According to PET-OMAD-S (machine-learned potential), tetragonal Cu2ZnPbS4 in I-42m has a wavenumber of the lowest-lying optical phonon at the Brillouin zone centre (negative if imaginary) of 69.94 cm⁻¹, a mean phonon thermal conductivity κph at a temperature of 300 K of 6.797 W/mK, a lattice thermal conductivity perpendicular to the c axis at 300 K of 7.476 W/mK, a κph ∥ c at 300 K of 5.438 W/mK and an orientation-averaged phonon thermal conductivity at 300 K for isotopically pure material of 6.859 W/mK.
According to r2SCAN+D3(BJ), orthorhombic carbon diselenide (CSe2) in Cmce (6 GPa) (remark: doubtful: two programs disagree under rVV10) has a wavenumber of the lowest-lying optical phonon at the Brillouin zone centre (negative if imaginary) of 61.31 cm⁻¹.
According to SevenNet-0 (machine-learned potential), tetragonal NiIn2 in P4/mmm has a wavenumber of the lowest-lying optical phonon at the Brillouin zone centre (negative if imaginary) of 51.68 cm⁻¹.
At the DFT-PBEsol level, orthorhombic InAl3P3Sb in Pmm2 (+1.5% (001) biaxial strain) shows a wavenumber of the lowest-lying optical phonon at the Brillouin zone centre (negative if imaginary) of 62.25 cm⁻¹.
According to DFT (r2SCAN), rhombohedral vanadium diboride (VB2) in R-3m (constrained to the WB2 lattice) has a wavenumber of the lowest-lying optical phonon at the Brillouin zone centre (negative if imaginary) of 241.5 cm⁻¹.
At the HISS+SOC level, Be2PbZnTe4 in P3m1 (on the lattice of Be2HgZnTe4) shows a wavenumber of the lowest-lying optical phonon at the Brillouin zone centre (negative if imaginary) of -30.22 cm⁻¹.
In experiments on unstrained CuInSe2 (I-42d), the thermal conductivity is 4.6 W/(m K) (300 K) and the thermal conductivity is 3.7 W/(m K) (298 K). In experiments on unstrained CuInSe2 (chalcopyrite, I-42d), the thermal conductivity is 0.086 W/(cm K), or 8.6 W/(m K). According to DFT-PBEsol, tetragonal copper indium diselenide (CuInSe2) in P-4m2 (-1.5% (001) biaxial strain) has a wavenumber of the lowest-lying optical phonon at the Brillouin zone centre (negative if imaginary) of 50.72 cm⁻¹, a mean phonon thermal conductivity κph at a temperature of 300 K of 8.193 W/mK, a lattice thermal conductivity perpendicular to the c axis at 300 K of 8.445 W/mK, a κph ∥ c at 300 K of 7.688 W/mK and an orientation-averaged phonon thermal conductivity at 300 K for isotopically pure material of 8.282 W/mK.
At the DFT-PBEsol level, cubic MgAgNiAl in F-43m shows a wavenumber of the lowest-lying optical phonon at the Brillouin zone centre (negative if imaginary) of 116.5 cm⁻¹, a λe-ph of 0.286 and an electron mean free path at 300 K of 15.88 nm.
According to DFT (r2SCAN), orthorhombic Ga2In4N3As3 in Pmm2 has a wavenumber of the lowest-lying optical phonon at the Brillouin zone centre (negative if imaginary) of 44.12 cm⁻¹.
At the DFT (r2SCAN) level, tetragonal Ti2Rh in I4/mmm (-0.5% (100) biaxial strain) shows a wavenumber of the lowest-lying optical phonon at the Brillouin zone centre (negative if imaginary) of 176.1 cm⁻¹.
According to DFT-PBEsol, tetragonal platinum monosulfide (-0.8% (110) biaxial strain) has a wavenumber of the lowest-lying optical phonon at the Brillouin zone centre (negative if imaginary) of 105.5 cm⁻¹.
According to DFT-PBEsol, cubic Sc6Sn2O in Fm-3m has a wavenumber of the lowest-lying optical phonon at the Brillouin zone centre (negative if imaginary) of 101.7 cm⁻¹, a λe-ph of 0.725 and an electron mean free path at 300 K of 1.673 nm.